Computed values

crystal & symmetry & system & experiment & method & remark & result \\
\hline
GeSb$_{2}$Se$_{4}$ & #160 & 2D sheet, layer number N = 1 & - & rev-vdW-DF2 & doubtful & electron affinity 4.97 eV \\
diamond cubic Si & - & - & shear modulus 67 GPa (polycrystal, 298 K), Young's modulus 160 GPa (298 K), C11 165.8 GPa (single crystal, 300 K), C12 63.9 GPa (diamond, 300 K), C44 79.51 GPa (single crystal, 298 K, pure, ultrasonic), Poisson's ratio 0.27 (diamond, single crystal, 300 K) & PBE & - & polycrystalline shear modulus in the Voigt-Reuss-Hill approximation 62.71 GPa; E$_{VRH}$ 152.3 GPa; elastic stiffness constant C$_{11}$ 153.3 GPa; elastic stiffness constant C$_{12}$ 56.84 GPa; elastic stiffness constant C$_{44}$ 74.77 GPa; Voigt-Reuss-Hill Poisson ratio ν$_{VRH}$ 0.215 \\
ordered CuIn$_{0.5}$Al$_{1.5}$ & #42 & neutral copper-on-aluminum antisite (15-fold site), 36-atom supercell & - & PBE & - & mean outward displacement of first-shell atoms from the defect site -0.017 Å; maximum change in position of a host atom 0.316 Å \\
BaPbMoWO$_{8}$ & #82 & - & - & SCAN & - & enthalpy of formation -2.44 eV atom⁻¹ \\